Sr2WO5 [C2/c] (biaxially strained by +1.2% in the (001) plane) was studied in HSE06 hybrid DFT, where its longest W bond length in the first coordination shell equals 1.927 Å and its strain perpendicular to the (001) plane equals -0.422 %.
Experiment gives unstrained ZnS (F-43m) a highest zone-centre phonon of 277 cm⁻¹ (Raman scattering at room temperature). ZnS (zinc(II) sulfide) [P63mc] (+1% [1-100] uniaxial strain, lateral dimensions fixed) was studied in DFT (PBEsol) (remark: without LO-TO splitting), where its ω_max(Γ) equals 335 1/cm.
TiPd7 [Fm-3m] (biaxially strained by +3% in the (001) plane) was studied in HSE06 hybrid DFT, where its calculated band gap equals 0.00 eV.
Zr6InGa2N3 [C2/m] was studied in DFT-LDA, where its average DOS within approximately ±0.4 eV of the Fermi level equals 0.396 states/eV per atom.
Within TM, SrMgYWO6 [Cm] (with the lattice vectors of CaMgYWO6) is found to have an average DOS within approximately ±0.2 eV of the Fermi level of 0.538 states/eV per atom.
Within r2SCAN+rVV10, SnGe3Se2Te2 [R3m] is found to have a calculated band gap of 0.52 eV.
Hf2Pd3Ag [P4mm] was studied in HSE06 hybrid DFT, where its average volume per atom equals 17.3 Å3/atom.
Within PET-OMat-S (machine-learned potential), ordered Sc0.5In0.5N [C2/m] is found to have a B_0 of 177 GPa.
Within DFT (PBEsol), CsBe4P2As [P4/mmm] (remark: doubtful: the gap is so narrow that the bands may be inverted) is found to have an electron effective mass m* of 0.34 m_e.
MoNiAl2 [Fm-3m] (biaxially strained by +3% in the (001) plane) was studied in EAM (force field), where its E_strained − E_unstrained equals -6.544 meV atom⁻¹ and its mean in-plane stress σ_∥ (positive = tensile) equals -1.341 GPa.
Zr3PtPd2Al3 [P-62m] was studied in HSE06 hybrid DFT, where its average DOS within approximately ±0.2 eV of the Fermi level equals 0.493 states/eV per atom.
SrCdS2O8 [P-3m1] was studied in DFT (PBEsol), where its electron effective mass m* equals 0.60 m_e.
Within optB88-vdW, Y2GaSb4 [P-4m2] is found to have an E_form of -0.62 eV/atom.
Hf3CN [R3m] was studied in r2SCAN+D3(BJ)-ATM, where its average DOS within approximately ±0.2 eV of the Fermi level equals 0.549 states/eV per atom.
Cs2RbBi3Te2SSe3 [P1] was studied in r2SCAN meta-GGA, where its highest Gamma-point phonon wavenumber of the calculated cell equals 207.6 1/cm and its alloy formation enthalpy from the Cm parent compounds Cs3Bi3Te2SSe3 and Rb3Bi3Te2SSe3 equals 2.675 meV atom⁻¹.
Ti2ZrAl6 [P6/mmm] was studied in revTPSS, where its average volume per atom equals 16.5 Å3/atom.
Within DFT (PBEsol), alpha-titanium (+4.5% shear, axes [11-20] and [1-100]) is found to have a lowest optical-branch frequency at the BZ center (negative for an imaginary mode) of 123.7 1/cm.
LaFe2Ge2 [I4/mmm] was studied in DFT (PBEsol), where its average DOS within approximately ±0.2 eV of the Fermi level equals 0.839 states/eV per atom.
Within HSE06 hybrid DFT, Ti2GeN [P63/mmc] is found to have an E_form of -1.26 eV/atom.
Within B3LYP, KTlO2 [R-3m] (remark: without LO-TO splitting) is found to have an ω_max(Γ) of 427 1/cm.
Cd4Zn2Se3STe2 [C2] was studied in DFT-LDA, where its electron effective mass m* equals 0.06 m_e.
Within GFN1-xTB (tight binding), GaAl3As3Sb [Cm] is found to have an average volume per atom of 23.2 Å3/atom.
Within DFT (PBEsol), Rb4RhO4 [C2/m] (remark: without LO-TO splitting) is found to have an ω_max(Γ) of 643 1/cm.
InGa3AlSb5 [Imm2] was studied in DFT (PBEsol), where its lowest optical-branch frequency at the BZ center (negative for an imaginary mode) equals 36.50 1/cm, its mean κ_lat (T = 300 K) equals 12.03 W/(m K) and its average lattice thermal conductivity of the isotopically pure crystal at 300 K equals 12.16 W/(m K).